Compound	Space group	Case	observed	Functional	Remark	Result
GaS	#160	-	GaS (hexagonal layered, P63/mmc): smallest direct gap = 3.1 eV	GW (G0W0@PBEsol)	-	calculated lowest direct bandgap 2.547 eV
4H-CSi	-	-	CSi (3C, F-43m): smallest direct gap = 6.0 eV (298 K)	DFT (PBEsol)	-	calculated lowest direct bandgap 3.235 eV
Cd2CsF6Rb	#225	-	-	PW91	-	atomic volume 18.5 Å3/atom
Al2O5Ti	#36	uniaxial strain ∥ [010]: +1%	-	DFT (PBEsol)	doubtful	harmonic mean of the directional hole effective masses 1.186 m_0
HfO4Zr	#115	biaxially strained by -0.8% in the (110) plane	-	DFT (PBE)	-	atomic volume 11.3 Å3/atom
hexagonal diamond Sn	-	-	Sn (β-Sn, I41/amd): highest zone-centre phonon = 132.5 cm⁻¹ (Γ5 mode, neutron scattering)	DFT (PBE)	without LO-TO splitting	ω_max(Γ) 179 cm-1
AlCoNi	#216	-	-	DFT (PBEsol)	-	atomic volume 13.3 Å3/atom
MnFeSSe	-	sheet	-	DFT (PBEsol)	doubtful	unit-cell edge length a 3.541 Å; unit cell dimension b 3.753 Å; average distance from each atom to its closest neighbor 2.230 Å; thickness between the outermost atoms 2.698 Å
wurtzite BeTe	#186	biaxially strained by -1.2% in the (0001) plane	-	DFT (PBE)	-	atomic volume 22.3 Å3/atom
zinc blende AlSb	-	-	volume = 28.86 Å³/atom (diffraction)	PET-OMAD-S+D3(BJ) (machine-learned potential)	-	atomic volume 28.2 Å3/atom
Al2NiTi	#225	-	-	MACE-MPA-0 (machine-learned potential)	-	formation energy from the elements -0.34 eV per atom
AsGa2Sb	#156	biaxially strained by +1% in the (0001) plane	-	PET-MAD-S 1.6 (machine-learned potential)	-	strain energy Es 1.950 meV atom⁻¹; mean biaxial stress (tension positive) 1.223 GPa
C5Ge	#156	biaxially strained by +2.4% in the (0001) plane, cell otherwise fixed	-	DFT (PBEsol)	-	harmonic mean of the directional hole effective masses 0.443 m_0; strain energy Es 18.72 meV atom⁻¹; mean biaxial stress (tension positive) 15.75 GPa
BiO6Pb2Ta	#12	-	-	PET-OMat-S (machine-learned potential)	-	GH 39.24 GPa; E_VRH 106.0 GPa; ν_VRH 0.350; longitudinal sound speed in the polycrystalline material 4.190 km s⁻¹; transverse elastic wave velocity in the polycrystal 2.013 km s⁻¹; Debye temperature from elastic constants 270.6 K
Zr3TiO8	C222	-2.25% biaxial strain in the (100) plane, other dimensions held	-	DFT (PBE)	doubtful: it includes the strain energy of another functional's geometry	strain energy Es 31.11 meV atom⁻¹
zinc-blende CdTe	F-43m	-	a = 6.48 Å (β, cubic), density = 5.86 g/cm³ (300 K)	DFT (PBE)	-	unit-cell edge length a 6.595 Å; ρ_calc 5.557 g/cm^3; average distance from each atom to its closest neighbor 2.856 Å
CaCu5-type LaNi5	P6/mmm	at 8 GPa	-	WC	doubtful: the smearing may have much effect on the result	max. atomic spin moment ms 0.000 μB
RbOH	Cmcm	-	-	PET-OMat-S+D3(BJ) (machine-learned potential)	-	softest optical mode frequency at q = 0 (negative if unstable) -230.7 cm-1
hexagonal H3O3Sm	-	-	-	DFT (PBE)	-	calculated bandgap energy 0.00 eV
Co2FePt	#8	uniaxial strain ∥ [001]: +1.5%	-	EAM (force field)	-	atomic volume 11.9 Å3/atom
NaLiFe4O6	P-3m1	-	-	DFT (PBE)	-	ρ_calc 4.763 g/cm^3; average distance from each atom to its closest neighbor 2.110 Å; unit-cell edge length a 3.036 Å; unit-cell edge length c 15.25 Å; ⟨dNN⟩ (Fe site, 6-fold coordination) 2.114 Å
CdHg2Te3	#5	-	-	DFT (PBE)	-	unit-cell edge length a 7.934 Å; unit cell dimension b 4.869 Å; unit-cell edge length c 10.52 Å; ρ_calc 7.347 g/cm^3; average distance from each atom to its closest neighbor 2.751 Å; conventional unit cell angle β 94.16 degrees
CdH2Li	#123	-	-	DFT (PBEsol)	-	atomic volume 11.5 Å3/atom
Ba2FSb	#123	-	-	SevenNet-0 (machine-learned potential)	-	C44 9.58 GPa; ν_VRH 0.306; longitudinal sound speed in the polycrystalline material 3.140 km s⁻¹; transverse elastic wave velocity in the polycrystal 1.659 km s⁻¹; Debye temperature from elastic constants 166.9 K